Simulation summary

A two-dimensional (2D) nanosheet of HfSn$_{2}$Te$_{3}$S$_{2}$Se (under an in-plane biaxial strain of -1%) was studied in DFT (PBE), where its work function equals 5.39 eV. Within DFT (PBE), PbBaZr$_{2}$O$_{6}$ (P4/mmm, tetragonal) ([100] axis strained uniaxially by -2%) is found to have a calculated band gap of 3.29 eV. Within DFT (PBEsol), SnPbSi$_{14}$ (P$\bar{4}$2m, tetragonal) (lattice fixed to that of SnGeSi$_{14}$) is found to have a lowest optical phonon at the zone centre (negative if imaginary) of 55.60 cm⁻¹. Zn$_{3}$S$_{2}$Se (C222, orthorhombic) ([010] axis strained uniaxially by +2.4%) was studied in HSE06@PBE, where its calculated smallest direct gap equals 1.854 eV. Within DFT (PBEsol), MnBC (P$\bar{6}$m2, hexagonal) is found to have a density of states within about 0.2 eV of the Fermi level of 0.318 states/eV per atom, a mean Fermi velocity of 4.666 10⁵ m/s, a spin polarisation near the Fermi level of -40.85 % and a largest spin moment on one atom of 3.385 μB. Hf$_{6}$Zr$_{3}$Mo$_{4}$Ni (P6$_{3}$/mmc, hexagonal) was studied in DFT (PBE), where its magnetic moment equals 0.00 μB per atom. Within RPBE, ThCr2Si2-type LaCo$_{2}$P$_{2}$ (I4/mmm, tetragonal) is found to have a magnetic moment of 0.17 μB per atom. Experiment gives it a net moment of 0.184 μB/atom (at 2 K, from Arrott plots of the magnetisation, on a single crystal). Within MACE-MPA-0+D3(BJ) (machine-learned potential), Ba$_{2}$TiPbO$_{6}$ (P4/mmm, tetragonal) is found to have a formation energy of -2.60 eV per atom. In$_{7}$P$_{4}$As$_{3}$ (Cm, monoclinic) was studied in GFN1-xTB (tight binding), where its shear modulus (Hill average) equals 20.13 GPa and its Young's modulus (Hill average) equals 54.39 GPa. ordered Ba$_{0.5}$Ca$_{0.5}$TiO$_{3}$ (Pmm2, orthorhombic) ([010] axis strained uniaxially by +3%) was studied in HSE03, where its calculated band gap equals 3.04 eV. Within DFT (PBE), InS (P$\bar{6}$m2, hexagonal) ((0001)-plane biaxial strain: +3%, cell clamped out of plane) is found to have a calculated band gap of 0.34 eV. Experiment gives unstrained InS (orthorhombic, Pnnm) a band gap of 2.07 eV (4.2 K). Ca$_{3}$Hf$_{3}$Cd$_{2}$C$_{2}$ (P$\bar{4}$m2, tetragonal) was studied in DFT (r2SCAN), where its density of states within about 0.2 eV of the Fermi level equals 0.764 states/eV per atom. Within r2SCAN+rVV10, a two-dimensional (2D) nanosheet of ordered Hf$_{0.5}$Zr$_{0.5}$S$_{2}$ is found to have a calculated band gap of 1.57 eV. Within DFT (PBE), Sr$_{6}$N$_{2}$BiSb (Fm$\bar{3}$m, cubic) is found to have a volume of 28.7 Å³ per atom. Within DFT-LDA, WSnSe$_{4}$ (P$\bar{6}$m2, hexagonal) is found to have a density of states within about 0.2 eV of the Fermi level of 0.331 states/eV per atom. Within DFT (PBEsol), A15 V$_{3}$Si (Pm$\bar{3}$n, cubic) (remark: doubtful) is found to have a density of states within about 0.2 eV of the Fermi level of 1.506 states/eV per atom. Within DFT (PBEsol), ordered Zn$_{2}$Ge$_{0.5}$Si$_{0.5}$O$_{4}$ (I$\bar{4}$, tetragonal) (shear strain of +1.2% between the [001] and [100] directions) is found to have an energy relative to the unstrained cell of 0.321 meV/atom and a shear stress of 0.730 GPa. Ga2TeS (R-3m) was studied in MS2, where its density of states within about 0.2 eV of the Fermi level equals 0.419 states/eV per atom and its mean Fermi velocity equals 8.592 10⁵ m/s. ordered W$_{0.125}$Mo$_{0.875}$ (P2/m, monoclinic) was studied in PW91, where its volume equals 15.9 Å³ per atom. Within DFT-LDA, CaHfNi$_{2}$C$_{2}$ (P$\bar{4}$m2, tetragonal) (remark: without LO-TO splitting) is found to have a highest zone-center phonon of 926 cm⁻¹. Within DFT (r2SCAN), LiSn2As2 (R-3m) is found to have a density of states within about 0.2 eV of the Fermi level of 0.294 states/eV per atom. Within DFT (r2SCAN), Li$_{2}$HCl (R$\bar{3}$m, rhombohedral) ([1$\bar{1}$00] axis strained uniaxially by +3%) is found to have a lowest optical phonon at the zone centre (negative if imaginary) of 163.1 cm⁻¹ and a mean electronic relative permittivity of 3.121. Within r2SCAN+D3(BJ), GeSiO4 (P63mc) (at 20 GPa) is found to have a calculated band gap of 5.74 eV. defect chalcopyrite ZnGa$_{2}$S$_{4}$ was studied in DFT (PBEsol), where its volume equals 20.4 Å³ per atom. ordered TiGe$_{0.5}$Si$_{1.5}$ (P2/c, monoclinic) (under biaxial strain of -1% in the (001) plane) was studied in DFT (PBEsol), where its volume equals 14.0 Å³ per atom. Bi$_{2}$RuFeO$_{6}$ (C2/m, monoclinic) was studied in AM05, where its magnetic moment equals 0.48 μB per atom. Within HSE06@PBE, a two-dimensional (2D) nanosheet of WSe$_{2}$ is found to have an electron affinity of 3.26 eV. Mg$_{14}$SiSb (Amm2, orthorhombic) was studied in DFT (PBE), where its formation energy equals 0.01 eV per atom. Within DFT-LDA, MnCoPt3Ni3 (P-4m2) (-0.75% biaxial strain in the (001) plane) is found to have a density of states within about 0.2 eV of the Fermi level of 1.424 states/eV per atom, a largest spin moment on one atom of 2.791 μB, an energy relative to the unstrained cell of 1.405 meV/atom, a mean in-plane stress, positive in tension of -2.528 GPa and a spin polarisation near the Fermi level of 40.87 %. Within DFT (PBE), Hf$_{2}$TiCrN$_{4}$ (P2/m, monoclinic) (under biaxial strain of +0.5% in the (100) plane) is found to have a lattice constant a of 5.254 Å, a lattice constant b of 3.151 Å, a lattice constant c of 5.451 Å, a density of 10.06 g/cm³, a mean distance to the nearest neighbour of 2.177 Å and a shortest distance from N to its first shell of neighbours of 2.156 Å. Within DFT (r2SCAN), ordered Ba$_{3}$Si$_{0.5}$Ge$_{0.5}$O$_{5}$ (I$\bar{4}$2m, tetragonal) (under biaxial strain of +0.5% in the (110) plane) is found to have a volume of 17.1 Å³ per atom. Within RPBE, hcp Ag (P63/mmc) is found to have a volume of 18.7 Å³ per atom. In experiments on Ag (P63/mmc), the volume is 17.81 Å³/atom (diffraction).